Within RPBE, a sheet of W2Se3Te is found to have a computed energy band gap of 1.41 eV.

ZrSiC2 (P63mc, hexagonal) (uniaxial strain ∥ [0001]: -0.75%) was studied in r²SCAN, where its electron effective mass m* equals 0.51 m_e.

ZnMn2Se4 (Fd-3m) (-1.5% biaxial strain in the (001) plane, other dimensions held) was studied in GGA-PBEsol, where its magnetic moment equals 1.00 μB/atom.

Within GGA-PBEsol, Pb2BiTaO6 (Amm2, orthorhombic) (biaxially strained by +1% in the (001) plane) is found to have an electron effective mass m* of 0.53 m_e.

Within revTPSS, Fe9Pt2Pd (P4/mmm) is found to have a computed energy band gap of 0.00 eV.

Within GGA-PBEsol, RuCoNiSi6 (I4mm) is found to have a density of states within about 0.2 eV of the Fermi energy of 0.372 states/eV per atom.

Within r²SCAN, zincblende GaAs (F-43m, cubic) (biaxially strained by -1.5% in the (001) plane) is found to have a ΔE vs. the undeformed cell of 4.034 meV atom⁻¹ and a mean in-plane stress σ∥ (positive = tensile) of -1.950 GPa.

AlB2-type CaSi2 was studied in r²SCAN, where its V/N equals 20.5 Å³ per atom. Experimentally, CaSi2 (P-3m1) has a volume of 22.25 Å³/atom (diffraction).

Within GGA-PBE, Pd2NiCu2 (P4/mmm) is found to have a V/N of 13.2 Å³ per atom.

Within GGA-PBEsol, LuBiAl2O6 (P4/mmm, tetragonal) is found to have an electron effective mass m* of 0.32 m_e.

Ga2AlN3 (P3m1, trigonal) (applied [1-100]–[0001] shear of +4.5%) was studied in PBE0@PBE, where its computed energy band gap equals 3.98 eV. Experimentally, Ga2AlN3 (alloy, P63mc) has a band gap of 4.09 eV (film, photoluminescence peak).

Cd6SSe3Te2 (P3m1) was studied in PET-OMat-S+D3(BJ) (machine-learned potential), where its E_f equals -0.48 eV atom⁻¹.

Within GGA-PBE, Ba2HfTiO6 (Fm-3m, cubic) (remark: doubtful: it includes the strain energy of another functional's geometry) is found to have a relative energy E_rel (reference: Pmm2 ordering) of -0.636 meV atom⁻¹.

TiZrO4 (P-4m2, tetragonal) was studied in r²SCAN, where its computed Eg^dir equals 2.822 eV. In the lab, TiZrO4 (alloy, Pbcn) shows a band gap of 3.65 eV (diffuse reflectance at room temperature).

Ga8P7As (F-43m, cubic) (biaxially strained by +0.75% in the (111) plane) was studied in GGA-PBE, where its ΔE vs. the undeformed cell equals 0.992 meV atom⁻¹.

Cu2O (Pn-3m) was studied in GW (G0W0 from PBEsol), where its computed energy band gap equals 1.30 eV. Experimentally, it has a band gap of 2.17 eV (cuprite).

Within PBE+U, Rb2NaCo3F12 (C2/m, monoclinic) is found to have a computed band gap on the k-point mesh, which may exceed the true gap (0 if below 0.1 eV) of 1.94 eV.

GaAlAs2 (Cm, monoclinic) was studied in GGA-PBEsol (remark: doubtful: it relaxed to a cell whose proportions differ from the given one's by over 8%), where its V/N equals 22.8 Å³ per atom.

rocksalt MgS (Fm-3m, cubic) (applied [001]–[110] shear of +1.8%) was studied in B3LYP, where its computed Eg^dir equals 5.112 eV.

Within r²SCAN, B2NAs (P-4m2) (-0.5% biaxial strain in the (110) plane) is found to have a V/N of 9.5 Å³ per atom.

Within GGA-PBE, Li2Ag (P6/mmm, hexagonal) (remark: without LO-TO splitting) is found to have a highest Γ-point phonon frequency of 391 1/cm.

Within r2SCAN+rVV10, Cs2S3 (Cmc21, orthorhombic) (biaxially strained by +2% in the (010) plane, cell otherwise fixed) is found to have a computed Eg^dir of 1.680 eV.

Within rev-vdW-DF2, SnGeBi2Te5 (R3m, rhombohedral) (biaxially strained by -2.4% in the (0001) plane) is found to have a computed energy band gap of 0.00 eV.

Within BLYP, hexagonal WC (P-6m2) is found to have a density of states within about 0.2 eV of the Fermi energy of 0.159 states/eV per atom and an avg. Fermi velocity vF of 5.039 10⁵ m/s.